compound & symmetry & functional & result & observed \\
\hline
cubic perovskite BaRuO$_3$ & Pm-3m & GGA-PBEsol & density 7.589 g/cm³; mean distance to the nearest neighbour 2.150 Å; lattice constant a 3.972 Å; mean distance from the Ru site to its 6 nearest neighbours 1.986 Å & a = 4.006 Å (powder X-ray diffraction) \\
NaZnAs & F-43m & r²SCAN & density 4.436 g/cm³; mean distance to the nearest neighbour 2.708 Å; lattice constant a 6.253 Å; mean distance from the Na site to its 4 nearest neighbours 2.708 Å & a = 5.912 Å (cubic fluorite-like) \\